Calculations on Ga₃Ru₂Sr (space group P6/mmm, hexagonal) with r²SCAN yield an E_f of -0.34 eV/atom. With GGA-PBEsol, we obtain for orthorhombic stannous sulfide (space group Pnma, orthorhombic) (-2.4% isotropic strain within the (010) plane) (remark: doubtful: it relaxed to a cell whose proportions differ from the given one's by over 8%) a volume of 22.6 Å3/atom. As measured, unstrained SnS (Pnma) has a volume of 24.19 Å³/atom (diffraction).